Ti4NbVSi4 in P4/m by PET-MAD-S 1.6 (machine-learned potential) → isotropic shear modulus μ (Hill approximation) 110.7 GPa, Hill-averaged Young's modulus 265.7 GPa, highest phonon frequency at q = 0 for the cell used in the calculation 465.7 cm-1, mixing energy relative to Ti₂NbSi₂ and Ti₂VSi₂ in the P4/mbm structure 4.609 meV/atom, Poisson's ratio from the Hill-averaged bulk and shear moduli 0.200, polycrystalline P-wave velocity 7.694 km s⁻¹
C2 Ge1 Pb1 Y6 in Fm3̄m, no. 225 by PET-MAD-S 1.6 (machine-learned potential) → isotropic shear modulus μ (Hill approximation) 58.71 GPa, Hill-averaged Young's modulus 142.1 GPa, highest phonon frequency at q = 0 for the cell used in the calculation 514.4 cm-1, mixing energy relative to Y₃GeC and Y₃PbC in the Pm3̄m structure 5.199 meV/atom, Poisson's ratio from the Hill-averaged bulk and shear moduli 0.210, polycrystalline P-wave velocity 5.143 km s⁻¹
Ag3 Nb2 Pd5 Pt2 in Cm, no. 8 by PET-MAD-S 1.6 (machine-learned potential) → isotropic shear modulus μ (Hill approximation) 56.91 GPa, Hill-averaged Young's modulus 152.2 GPa, highest phonon frequency at q = 0 for the cell used in the calculation 202.2 cm-1, mixing energy relative to NbPtPd₄ and NbPtAg₄ in the Cmmm structure -23.63 meV/atom, Poisson's ratio from the Hill-averaged bulk and shear moduli 0.337, polycrystalline P-wave velocity 4.304 km s⁻¹
Ni3 Pt2 Si2 in C2/m, no. 12 by SevenNet-0 (machine-learned potential) → isotropic shear modulus μ (Hill approximation) 45.24 GPa, Hill-averaged Young's modulus 126.1 GPa, Poisson's ratio from the Hill-averaged bulk and shear moduli 0.393, polycrystalline P-wave velocity 4.697 km s⁻¹, v_t (polycrystal) 1.969 km s⁻¹, Debye temperature from elastic constants 284.5 K
Au2 Bi2 K3 Na1 in Pm, no. 6 by PBEsol → isotropic shear modulus μ (Hill approximation) 8.14 GPa, Hill-averaged Young's modulus 21.33 GPa, Poisson's ratio from the Hill-averaged bulk and shear moduli 0.309
Cs2 Fe4 P3 Sb1 in Amm2, no. 38 by PET-OMat-S (machine-learned potential) → isotropic shear modulus μ (Hill approximation) 22.25 GPa, Hill-averaged Young's modulus 55.06 GPa, highest phonon frequency at q = 0 for the cell used in the calculation 390.8 cm-1, Poisson's ratio from the Hill-averaged bulk and shear moduli 0.237, polycrystalline P-wave velocity 3.517 km s⁻¹, v_t (polycrystal) 2.065 km s⁻¹
Al1 B1 Mn1 in C2/m, no. 12 by PET-OMat-S (machine-learned potential) → isotropic shear modulus μ (Hill approximation) 108.5 GPa, Hill-averaged Young's modulus 264.3 GPa, Poisson's ratio from the Hill-averaged bulk and shear moduli 0.218, polycrystalline P-wave velocity 7.841 km s⁻¹, v_t (polycrystal) 4.710 km s⁻¹, Debye temperature from elastic constants 708.5 K
chalcopyrite cadmium tin phosphide by PET-MAD-S 1.6 (machine-learned potential) → isotropic shear modulus μ (Hill approximation) 26.21 GPa, Hill-averaged Young's modulus 68.82 GPa, elastic constant C11 83.21 GPa, elastic constant C12 50.83 GPa, elastic constant C13 50.82 GPa, elastic constant C33 80.22 GPa
Ge1 Te2 Y3 in P3̄m1, no. 164 by PET-OMAD-S (machine-learned potential) → isotropic shear modulus μ (Hill approximation) 34.74 GPa, Hill-averaged Young's modulus 88.27 GPa, elastic constant C11 109.1 GPa, elastic constant C12 31.56 GPa, elastic constant C13 51.48 GPa, elastic constant C33 89.60 GPa
dicalcium manganate in Pbam, no. 55 by PBEsol → isotropic shear modulus μ (Hill approximation) 74.76 GPa, Hill-averaged Young's modulus 189.2 GPa, largest local magnetic moment (spin contribution) 2.571 Bohr magnetons, Poisson's ratio from the Hill-averaged bulk and shear moduli 0.265, polycrystalline P-wave velocity 7.548 km s⁻¹, v_t (polycrystal) 4.267 km s⁻¹ [measured: Ca2MnO4 (I41/acd): ordered moment 2.6 μB (for Mn, 1.5 K, neutron powder diffraction)]
Hg1 Mg1 S3 Zn1 in Imm2, no. 44 by PET-OMat-S+D3(BJ) (machine-learned potential) → isotropic shear modulus μ (Hill approximation) 20.01 GPa, Hill-averaged Young's modulus 54.29 GPa, Poisson's ratio from the Hill-averaged bulk and shear moduli 0.356, polycrystalline P-wave velocity 4.334 km s⁻¹, v_t (polycrystal) 2.048 km s⁻¹, Debye temperature from elastic constants 243.3 K
Cl2 Cs1 F1 Hg1 in P2₁/m, no. 11 by SevenNet-l3i5 (machine-learned potential) → isotropic shear modulus μ (Hill approximation) 3.50 GPa, Hill-averaged Young's modulus 9.35 GPa, Poisson's ratio from the Hill-averaged bulk and shear moduli 0.334, polycrystalline P-wave velocity 1.763 km s⁻¹, v_t (polycrystal) 0.880 km s⁻¹, Debye temperature from elastic constants 93.49 K
S8 Sn3 Ti1 in P2/m, no. 10 by PET-OMAD-S+D3(BJ) (machine-learned potential) (remark: doubtful: it relaxed to a cell whose proportions differ from the given one's by over 8%) → isotropic shear modulus μ (Hill approximation) 27.88 GPa, Hill-averaged Young's modulus 69.78 GPa, Poisson's ratio from the Hill-averaged bulk and shear moduli 0.252
Al2 Au1 Ti3 in Cmmm, no. 65 by EAM (force field) → isotropic shear modulus μ (Hill approximation) 21.44 GPa, Hill-averaged Young's modulus 58.96 GPa, Poisson's ratio from the Hill-averaged bulk and shear moduli 0.375, polycrystalline P-wave velocity 4.159 km s⁻¹, v_t (polycrystal) 1.861 km s⁻¹, Debye temperature from elastic constants 240.1 K
AlO in Immm by r²SCAN → isotropic shear modulus μ (Hill approximation) 63.45 GPa, Hill-averaged Young's modulus 159.9 GPa, Poisson's ratio from the Hill-averaged bulk and shear moduli 0.260, polycrystalline P-wave velocity 8.284 km s⁻¹, v_t (polycrystal) 4.715 km s⁻¹, Debye temperature from elastic constants 672.3 K
Ge1 O4 Ti1 in I4₁/a, no. 88 by r²SCAN → isotropic shear modulus μ (Hill approximation) 58.78 GPa, Hill-averaged Young's modulus 161.3 GPa, elastic constant C11 481.7 GPa, elastic constant C12 185.0 GPa, elastic constant C13 124.3 GPa, elastic constant C33 226.9 GPa
As1 Ca3 P2 S3 Y3 in Cm, no. 8 by PET-MAD-S 1.6 (machine-learned potential) → isotropic shear modulus μ (Hill approximation) 43.35 GPa, Hill-averaged Young's modulus 105.5 GPa, highest phonon frequency at q = 0 for the cell used in the calculation 282.8 cm-1, mixing energy relative to CaYAsS and CaYPS in the R3m structure 0.068 meV/atom, Poisson's ratio from the Hill-averaged bulk and shear moduli 0.217, polycrystalline P-wave velocity 5.770 km s⁻¹
Mg1 Pb1 Se5 Sn3 in Cm, no. 8 by SevenNet-l3i5 (machine-learned potential) → isotropic shear modulus μ (Hill approximation) 20.16 GPa, Hill-averaged Young's modulus 52.51 GPa, highest phonon frequency at q = 0 for the cell used in the calculation 192.5 cm-1, mixing energy relative to MgPb₄Se₅ and MgSn₄Se₅ in the C2/m structure 1.289 meV/atom, Poisson's ratio from the Hill-averaged bulk and shear moduli 0.302, polycrystalline P-wave velocity 3.437 km s⁻¹
Ag2 Mg1 S1 Se3 Si1 in Cm, no. 8 by SevenNet-0+D3(BJ) (machine-learned potential) → isotropic shear modulus μ (Hill approximation) 5.14 GPa, Hill-averaged Young's modulus 14.90 GPa, Poisson's ratio from the Hill-averaged bulk and shear moduli 0.449, polycrystalline P-wave velocity 3.456 km s⁻¹, v_t (polycrystal) 1.049 km s⁻¹, Debye temperature from elastic constants 123.6 K
Ag1 Te2 Y1 in P4̄2₁m, no. 113 by PET-OMat-S (machine-learned potential) → isotropic shear modulus μ (Hill approximation) 19.95 GPa, Hill-averaged Young's modulus 50.97 GPa, elastic constant C11 57.78 GPa, elastic constant C12 27.50 GPa, elastic constant C13 30.21 GPa, elastic constant C33 52.33 GPa
Ag2 Cu1 Sb1 Se4 in I4̄2m, no. 121 by MACE-MPA-0 (machine-learned potential) → isotropic shear modulus μ (Hill approximation) 10.66 GPa, Hill-averaged Young's modulus 29.68 GPa, elastic constant C11 52.38 GPa, elastic constant C12 38.95 GPa, elastic constant C13 42.61 GPa, elastic constant C33 62.27 GPa
In4 P3 Sb1 in R3m, no. 160 by PET-OMat-S (machine-learned potential) → isotropic shear modulus μ (Hill approximation) 19.55 GPa, Hill-averaged Young's modulus 51.84 GPa, elastic constant C11 84.12 GPa, elastic constant C12 32.26 GPa, elastic constant C13 29.41 GPa, elastic constant C33 96.29 GPa
Cu2 S1 Sn1 Te2 in Cc, no. 9 by SevenNet-0 (machine-learned potential) → isotropic shear modulus μ (Hill approximation) 9.64 GPa, Hill-averaged Young's modulus 27.11 GPa, highest phonon frequency at q = 0 for the cell used in the calculation 269.9 cm-1, mixing energy relative to Cu₂SnS₃ and Cu₂SnTe₃ in the Cc structure 17.70 meV/atom, Poisson's ratio from the Hill-averaged bulk and shear moduli 0.406, polycrystalline P-wave velocity 3.288 km s⁻¹
Eu2Se3S in Imm2 by PET-OMat-S (machine-learned potential) → isotropic shear modulus μ (Hill approximation) 15.42 GPa, Hill-averaged Young's modulus 39.83 GPa, highest phonon frequency at q = 0 for the cell used in the calculation 379.7 cm-1, mixing energy relative to EuSe₂ and EuS₂ in the Immm structure 21.05 meV/atom, Poisson's ratio from the Hill-averaged bulk and shear moduli 0.292, polycrystalline P-wave velocity 3.014 km s⁻¹
P1 Sb2 Sc6 in P6̄2m, no. 189 by PET-OMat-S (machine-learned potential) → isotropic shear modulus μ (Hill approximation) 50.10 GPa, Hill-averaged Young's modulus 124.7 GPa, elastic constant C11 146.1 GPa, elastic constant C12 52.87 GPa, elastic constant C13 52.62 GPa, elastic constant C33 126.3 GPa
AgAuPdSn in F-43m by PET-OMat-S (machine-learned potential) → isotropic shear modulus μ (Hill approximation) 14.46 GPa, Hill-averaged Young's modulus 41.45 GPa, elastic constant C11 105.9 GPa, elastic constant C12 101.4 GPa, elastic constant C44 38.16 GPa, Poisson's ratio from the Hill-averaged bulk and shear moduli 0.433
potassium hydride in Fm3̄m, no. 225 by LDA → isotropic shear modulus μ (Hill approximation) 12.64 GPa, Hill-averaged Young's modulus 30.58 GPa, elastic constant C11 39.90 GPa, elastic constant C12 6.40 GPa, elastic constant C44 10.45 GPa, Poisson's ratio from the Hill-averaged bulk and shear moduli 0.210
PtAu4Cu5 in P4/mmm by PET-MAD-S 1.6 (machine-learned potential) → isotropic shear modulus μ (Hill approximation) 40.14 GPa, Hill-averaged Young's modulus 110.0 GPa, elastic constant C11 191.7 GPa, elastic constant C12 112.8 GPa, elastic constant C13 129.0 GPa, elastic constant C33 153.3 GPa
Nb4 Ru1 Ta5 in P4/mmm, no. 123 by PET-MAD-S 1.6 (machine-learned potential) → isotropic shear modulus μ (Hill approximation) 46.60 GPa, Hill-averaged Young's modulus 125.8 GPa, elastic constant C11 207.7 GPa, elastic constant C12 120.4 GPa, elastic constant C13 102.1 GPa, elastic constant C33 198.9 GPa
LaRhGa4Si2 in P4/mmm by PET-OMat-S (machine-learned potential) → isotropic shear modulus μ (Hill approximation) 39.82 GPa, Hill-averaged Young's modulus 103.4 GPa, elastic constant C11 126.1 GPa, elastic constant C12 66.32 GPa, elastic constant C13 63.31 GPa, elastic constant C33 132.2 GPa
Rh1 Sn1 Sr1 in P4/nmm, no. 129 by PET-OMAD-S (machine-learned potential) → isotropic shear modulus μ (Hill approximation) 24.34 GPa, Hill-averaged Young's modulus 62.34 GPa, elastic constant C11 90.66 GPa, elastic constant C12 25.97 GPa, elastic constant C13 33.45 GPa, elastic constant C33 63.20 GPa
S5 Sc8 Se1 Sn2 in Immm, no. 71 by PET-MAD-S 1.6 (machine-learned potential) → isotropic shear modulus μ (Hill approximation) 45.47 GPa, Hill-averaged Young's modulus 114.4 GPa, highest phonon frequency at q = 0 for the cell used in the calculation 301.9 cm-1, mixing energy relative to Sc₄SnSe₃ and Sc₄SnS₃ in the Cmmm structure 15.20 meV/atom, Poisson's ratio from the Hill-averaged bulk and shear moduli 0.258, polycrystalline P-wave velocity 5.670 km s⁻¹